DFT results

[r²SCAN] pyrite-type RhTe₂: volume = 22.9 Å³ per atom [experiment: volume 22.27 Å³/atom (diffraction)]